First-principles data

* LiMnO$_{2}$ (space group P$\bar{1}$), -4.5% biaxial strain in the (001) plane: PBE lattice parameter a 2.673 angstrom, b 2.964 angstrom, length of lattice vector c 5.167 angstrom, theoretical density 4.417 g cm⁻³, mean nearest-neighbour distance 1.936 angstrom, shortest Li–neighbor distance in the first coordination shell 2.050 angstrom [lab value: unstrained LiMnO2 (orthorhombic, Pmmn): density = 4.2 g/cm³]
* In$_{2}$AlP$_{2}$As (space group I$\bar{4}$m2): PBEsol lowest optical phonon frequency at Γ (imaginary shown as negative) 55.40 1/cm
* FeNi$_{2}$ (space group I4/mmm): SevenNet-0 (machine-learned potential) (remark: without LO-TO splitting) highest-frequency Γ mode without LO–TO splitting 289 1/cm
* NbPtS$_{4}$ (space group P2/m), at 2 GPa: r2SCAN+rVV10 electronic DOS in a window of about ±0.2 eV centered on the Fermi energy 0.602 states/eV per atom
* InAlSb$_{2}$ (space group R3m): r²SCAN electron band mass 0.05 m_e
* Hg$_{4}$P (space group R$\bar{3}$m): PET-OMat-S (machine-learned potential) (remark: doubtful: it relaxed to a cell whose proportions differ from the given one's by over 8%) lowest optical phonon frequency at Γ (imaginary shown as negative) -71.58 1/cm
* Zr$_{2}$TiPdSi$_{4}$ (space group Pm), -2.4% biaxial strain in the (001) plane: PET-MAD-S 1.6 (machine-learned potential) volume per atom 16.2 Å³ per atom
* Sn$_{2}$CGe (space group P$\bar{4}$m2), at 2 GPa: PBEsol electronic DOS in a window of about ±0.2 eV centered on the Fermi energy 0.174 states/eV per atom, ⟨v$_{F}$⟩ 3.955 10⁵ m/s
* NiSe (space group P4$_{2}$/mmc), +1.5% uniaxial strain along [001]: LDA+SOC (remark: doubtful: the average over energy may be far from the value at the Fermi level itself, and can even change the other way) electronic DOS in a window of about ±0.2 eV centered on the Fermi energy 0.748 states/eV per atom
* LiBiCl$_{4}$ (space group C2/m): PBE+D4 volume per atom 25.7 Å³ per atom
* CoAg$_{2}$Cu$_{5}$ (space group P3m1), -0.75% uniaxial strain along [1-100]: PBE volume per atom 13.5 Å³ per atom
* β-tin Ge (space group I41/amd): GFN1-xTB (tight binding) lowest optical phonon frequency at Γ (imaginary shown as negative) 67.67 1/cm
* Chevrel-type LuMo$_{6}$S$_{8}$, +1.2% biaxial strain in the (0001) plane: LDA strain perpendicular to the (0001) plane -0.720 %
* ScFe$_{5}$ (space group P6/mmm), at 2 GPa: PBE dilatation ΔV/V -1.370 %
* anti-Ruddlesden–Popper Ca$_{4}$As$_{2}$O, +2% uniaxial strain along [001]: PBEsol lowest optical phonon frequency at Γ (imaginary shown as negative) 45.31 1/cm
* ZnIn$_{2}$S$_{4}$ (space group I$\bar{4}$): r2SCAN+rVV10 (remark: doubtful: it includes the strain energy of another functional's geometry) formation enthalpy -0.86 eV atom⁻¹
* Ca$_{6}$SnBiN$_{2}$ (space group Fm$\bar{3}$m): AM05 volume per atom 22.9 Å³ per atom
* WSTe (space group P-6m2), +3% uniaxial strain along [1-100], other dimensions held: PBE+D3(BJ) energy relative to the unstrained structure 9.235 meV atom⁻¹, stress along the uniaxial loading direction (positive for tension) 4.964 GPa
* TiZrCN (space group P4/mmm), +3% uniaxial strain along [100]: r²SCAN (remark: without LO-TO splitting) highest-frequency Γ mode without LO–TO splitting 588 1/cm
* W$_{4}$MoN$_{5}$ (space group P$\bar{6}$m2), +0.8% biaxial strain in the (0001) plane: PBEsol strain perpendicular to the (0001) plane -0.669 %
* orthorhombic perovskite BaTiO$_{3}$, +3% biaxial strain in the (001) plane: MACE-MPA-0 (machine-learned potential) volume per atom 14.1 Å³ per atom [lab value: unstrained BaTiO3 (Amm2): volume = 12.85 Å³/atom (diffraction)]
* Ti$_{4}$Al$_{3}$Ru (space group Im$\bar{3}$m): PET-OMat-S (machine-learned potential) lowest optical phonon frequency at Γ (imaginary shown as negative) -101.6 1/cm
* CuCd (space group Pm$\bar{3}$m), +0.5% biaxial strain in the (001) plane: r²SCAN volume per atom 15.8 Å³ per atom
* spinel MgRh$_{2}$O$_{4}$: PBEsol (remark: doubtful) direction-averaged optical dielectric constant 7.231, zero-frequency electronic refractive index (directional average) 2.689